zirconium oxide ZrO2 [Pca2_1], (100) face, 7.9 Å thin film | DFT (PBEsol) | computed band-gap energy: 3.57 eV [experimental value: bulk ZrO2 (P21/c): band gap 5.5 eV]
Ru3Ni [Cmc21], (110) surface, 4.5 Å film | DFT (LDA) | computed band-gap energy: 0.00 eV
ordered GaP0.125As0.875 [Cm] | DFT (r2SCAN) | computed band-gap energy: 1.10 eV
ordered Zn0.25Cd0.75O [P-43m] | HSEsol | computed band-gap energy: 1.10 eV [experimental value: Zn0.25Cd0.75O (alloy, Fm-3m): optical gap 2.8 eV]
GeSb2Se4 [R3m] | hybrid DFT (HSE06) (remark: doubtful: the step to a band edge, which was taken from another method's bands, may not hold here) | computed band-gap energy: 0.33 eV
WSSe [R3m], sheet, 2 layers | rSCAN | computed band-gap energy: 1.18 eV [experimental value: WSSe (R3m): optical gap 1.77 eV (film, 1 layer, 295 K, micro-photoluminescence peak)]
GeSe2 [Fdd2] | PBE+D3 | computed band-gap energy: 1.35 eV [experimental value: GeSe2 (amorphous): optical gap 2.2 eV (optical absorption)]
LiSbSe2 [Cm], (010) face, 5.7 Å thin film | HSE06@PBE | computed band-gap energy: 1.28 eV
RbNa2BO3 [Pmmn] | DFT (PBEsol) | computed band-gap energy: 2.83 eV
ordered Hg0.5Zn0.5S [P3m1], (11-20) face, 8.0 Å thin film | HSE06@PBE | computed band-gap energy: 2.38 eV
ordered PbHf0.75Zr0.25S3 [Pm] | WC | computed band-gap energy: 0.95 eV
cubic perovskite YAlO3 | HSE06@PBE | computed band-gap energy: 4.67 eV
ε-GaTe | PBEsol+D3 | computed band-gap energy: 0.26 eV [experimental value: GaTe (monoclinic, C2/m): band gap 1.7 eV]
Pb4S3O, 2D form | DFT (PBE) | computed band-gap energy: 0.93 eV
hexagonal La2O2S, (11-20) face, 10.2 Å thin film | DFT (PBE) | computed band-gap energy: 2.44 eV
AlZr [P-6m2], (11-20) surface, 6.1 Å film | vdW-DF | computed band-gap energy: 0.00 eV [experimental value: bulk AlZr (Cmcm): band gap 0 eV (metallic, no gap)]
ordered In0.75Al0.25N [Cm] | MS2 | computed band-gap energy: 0.55 eV
lithium magnesium fluoride LiMgF3 [Cmcm] | HSE06@PBE | computed band-gap energy: 9.58 eV
manganese zinc bromide MnZnBr4 [P2/m], 2D form, layer count 2 | DFT (LDA) | computed band-gap energy: 1.09 eV
Ag2S [Cmcm] | DFT (PBEsol) | computed band-gap energy: 0.93 eV [experimental value: Ag2S (P21/c): band gap 0.92 eV]
InAs, (110) film, about 9 Å thick, with Sb for the outermost As | HSEsol | computed band-gap energy: 1.24 eV
MgHg2 [I4/mmm], (100) surface, 9.5 Å film | DFT (PBE) | computed band-gap energy: 0.00 eV [experimental value: bulk MgHg2 (tI6 (MoSi2), I4/mmm): band gap 0 eV (a metal, no gap)]
ordered GeS0.2Te0.8 [Cm] | hybrid DFT (HSE06) | computed band-gap energy: 0.61 eV
HfGeSi4N8 [R3m] | B3LYP | computed band-gap energy: 3.39 eV
ordered Hf0.5Zr0.5WSi2 [Pm] | r2SCAN+SOC | computed band-gap energy: 0.00 eV
Ta3Te4S2, 2D form | DFT (PBE) | computed band-gap energy: 0.00 eV
ZrSiO4 [Pmc21] | rev-vdW-DF2 | computed band-gap energy: 4.38 eV [experimental value: ZrSiO4 (body-centred tetragonal, I41/amd): band gap 6.5 eV (approximate)]
L10 PtFe [P4/mmm], (110) face, 7.6 Å thin film | DFT (PBE) | computed band-gap energy: 0.00 eV
Sn2GeSi21 [Cmm2] | HSE06@PBE (remark: doubtful: the k-points may have missed a band edge, or a crossing of bands) | computed band-gap energy: 0.75 eV
ordered WSe1.5S0.5 [Cm] | r2SCAN+D3(BJ) | computed band-gap energy: 1.11 eV
lithium gallium oxide LiGaO2 [P4_12_12], (001) face, 6.4 Å thin film | HSE06@PBE | computed band-gap energy: 4.38 eV [experimental value: bulk LiGaO2 (Pna21): band gap 5.6 eV (powder, optical band gap)]
PbSi3C4 [P3m1] | HSEsol | computed band-gap energy: 1.19 eV